First-principles data

PET-MAD-S 1.6 (machine-learned potential) gives Sc2TaNbN4 (space group P3m1) a V/N of 10.8 Å^3/atom. MACE-MPA-0 (machine-learned potential) gives Cs2FI (space group R-3m) a V/N of 41.0 Å^3/atom. PW91 gives ordered Ge0.5Si2.5N4 (space group I-4) a V/N of 10.2 Å^3/atom. DFT-PBE predicts that NaYF4 (space group R-3m) (+1.5% uniaxial deformation along [0001]) has a V/N of 14.5 Å^3/atom. As measured, unstrained SrBiO3 (P21/c) has a volume of 15.38 Å³/atom (diffraction). DFT-r2SCAN gives monoclinic SrBiO3 (under biaxial strain of +4.5% in the (001) plane) a V/N of 16.5 Å^3/atom. DFT-PBEsol gives Zr2FeBiTe2 (space group P-4m2) (under biaxial strain of +1.5% in the (001) plane) a V/N of 22.5 Å^3/atom. DFT-PBE predicts that BaPbZr2O6 (space group Cm) has a V/N of 15.1 Å^3/atom. DFT-PBE predicts that Pd5InAs (space group P4/mmm) (under biaxial strain of +2% in the (001) plane) has a V/N of 16.9 Å^3/atom. revPBE predicts that MgY2Te4 (space group P-6m2) has a V/N of 41.7 Å^3/atom. DFT-PBE predicts that CsKPtF6 (space group F-43m) (+2% uniaxial strain along [111]) has a V/N of 20.6 Å^3/atom. PBE+U predicts that SbCoO3 (space group Pnma) has a V/N of 11.7 Å^3/atom. DFT-PBE gives Ba2ScSbO6 (space group P4/mmm) (P4/mmm ordering, 33% unlike pairs) a V/N of 14.4 Å^3/atom. When unstrained Ca2SiO4 (P21/c) is measured, the volume is 12.32 Å³/atom (diffraction). rigid-ion Morse (force field) predicts that K2NiF4-type Ca2SiO4 (space group I4/mmm) (under biaxial strain of +2% in the (110) plane) has a V/N of 11.3 Å^3/atom. DFT-PBE gives TaSbO5 (space group I4mm) (at 6 GPa) a V/N of 17.9 Å^3/atom. DFT-PBE predicts that GaAl2N3 (space group Cmc21) has a V/N of 11.0 Å^3/atom. DFT-PBEsol gives Pd2CoNiGe2 (space group P-6m2) a V/N of 12.9 Å^3/atom. DFT-PBEsol predicts that AgCu3O2 (space group R-3m) has a V/N of 13.8 Å^3/atom. DFT (LDA) gives ordered In0.5Ga1.5O3 (space group Cm) a V/N of 11.2 Å^3/atom. DFT-PBE predicts that CdHgSTe (space group P3m1) (under biaxial strain of +0.8% in the (0001) plane) has a V/N of 32.1 Å^3/atom. PET-OMat-S (machine-learned potential) gives InGaNAs (space group P3m1) (+3.6% uniaxial deformation along [1-100]) a V/N of 19.6 Å^3/atom. Experiment gives SnO2 (P42/mnm) a volume of 11.92 Å³/atom (diffraction). DFT-PBEsol gives anatase-type SnO2 a V/N of 13.7 Å^3/atom. DFT-PBE predicts that GeSi2O6 (space group C2) (-1% uniaxial deformation along [100]) has a V/N of 13.6 Å^3/atom. DFT-PBE gives PdAg (space group P-6m2) a V/N of 16.4 Å^3/atom. PET-OMAD-S+D3(BJ) (machine-learned potential) gives In2B4N3P3 (space group Amm2) a V/N of 14.2 Å^3/atom. PET-OMAD-S (machine-learned potential) gives InGaAsSb (space group Pm) a V/N of 28.4 Å^3/atom. SevenNet-l3i5 (machine-learned potential) predicts that Sc6GaN7 (space group Immm) (under biaxial strain of +0.5% in the (001) plane) has a V/N of 11.4 Å^3/atom. DFT-PBEsol gives TaNb2MoCo8 (space group R3m) (under biaxial strain of +1% in the (0001) plane) a V/N of 12.2 Å^3/atom. Experiment gives Ba3Al2Si2 (Immm) a volume of 29.86 Å³/atom (diffraction). vdW-DF-C09 predicts that Ba3Al2Si2 (space group Immm) has a V/N of 30.4 Å^3/atom. EAM (force field) gives Fe3Co5 (space group Pmm2) (+1.5% uniaxial strain along [001]) a V/N of 11.3 Å^3/atom. PET-MAD-S 1.6 (machine-learned potential) predicts that GaAl2PAs2 (space group P3m1) (under biaxial strain of -1.2% in the (0001) plane) has a V/N of 21.6 Å^3/atom. PET-OMat-S (machine-learned potential) predicts that Mn3Co3AsP2 (space group P-62m) has a V/N of 11.9 Å^3/atom. DFT-PBEsol predicts that MgCd2ZnTe4 (space group Cm) has a V/N of 32.4 Å^3/atom.